DFT results

With PBEsol, we obtain for NiLaMgSi$_{2}$ (#119) a lowest zone-center optical phonon frequency (negative if imaginary) of 131.4 1/cm, a phonon-limited basal-plane resistivity at room temperature of 14.98 μΩ cm, a phonon-limited electrical resistivity ρ$_{c}$ at room temperature of 23.38 μΩ cm, an EPC constant λ of 0.194 and an average distance an electron travels between collisions at room temperature of 13.28 nm.
With r2SCAN, we obtain for In$_{4}$MgAgLa (#123) a mass density of 6.823 g/cc, a nearest-neighbor distance averaged over all atoms of 2.998 angstrom, a lattice constant a of 4.865 angstrom, a c of 7.509 angstrom, a mean bond length at the In site for 11-fold coordination of 3.251 angstrom and a mean bond length at the Mg site for 11-fold coordination of 3.326 angstrom.
Calculations on Pt$_{3}$TeSe$_{5}$ (#156) with optB88-vdW yield a cell volume per atom of 22.6 Å³/atom.
With r2SCAN, we obtain for half-Heusler IrZrSb a lattice constant a of 6.331 angstrom, a mass density of 10.61 g/cc, a nearest-neighbor distance averaged over all atoms of 2.742 angstrom, a shortest bond length from Sb to its first coordination sphere of 2.742 angstrom and a largest Sb–ligand distance in the first coordination shell of 2.742 angstrom. As measured, it has a = 6.292 Å (polycrystal, 295 K, X-ray diffraction).
With r2SCAN+D4, we obtain for ordered CsAcSe$_{0.5}$S$_{1.5}$ (#6) (+0.8% axial strain in the [100] direction) an ε$_{∞}$ (isotropic average) of 4.194 and a static refractive index n(0) averaged over directions of 2.048.
Calculations on InGa$_{2}$NSbAs (#8) with vdW-DF3-opt2 yield a near-Fermi-level density of states (DOS, window half-width ≈ 0.4 eV) of 0.073 states/eV per atom.
With HSE06, we obtain for ZrPd2Ag (I4/mmm) a calculated band-gap energy of 0.00 eV.
With TM, we obtain for Co2B (I4/mcm) a near-Fermi-level density of states (DOS, window half-width ≈ 0.4 eV) of 0.867 states/eV per atom, a spin polarization near the Fermi level of -51.32 % and a maximum atom-resolved spin moment of 1.199 μ_B. When it is measured, the ordered moment is 0.8 μB (tetragonal CuAl2-type, for Co).
With PET-MAD-S 1.6 (machine-learned potential), we obtain for GaK$_{4}$Br$_{5}$ (#79) (remark: without LO-TO splitting) a top zone-centre optical mode of 128 1/cm.
Calculations on iron monosilicide (#221) (under biaxial strain of +1% in the (001) plane) with r2SCAN yield a near-Fermi-level density of states (DOS, window half-width ≈ 0.2 eV) of 0.269 states/eV per atom, an E$_{strain}$ of 3.576 meV/atom and a mean in-plane normal stress in the tension-positive convention of 5.505 GPa.
Calculations on Rb3AuCl2 (I4/mmm) with r2SCAN yield an orientationally averaged effective hole mass (harmonic average) of 1.060 m₀.
With PBEsol, we obtain for ordered Si$_{0.5}$Ge$_{0.5}$ (#166) a lowest zone-center optical phonon frequency (negative if imaginary) of 81.40 1/cm, a mean phonon thermal conductivity κ$_{ph}$ at a temperature of 300 K of 51.95 W/(m·K), a κ$_{lat}$ ⊥ c at room temperature of 54.90 W/(m·K), a c-axis lattice thermal conductivity at room temperature of 46.03 W/(m·K) and a lattice thermal conductivity (κ$_{xx}$ + κ$_{yy}$ + κ$_{zz}$)/3 at room temperature with one isotope per element of 58.09 W/(m·K).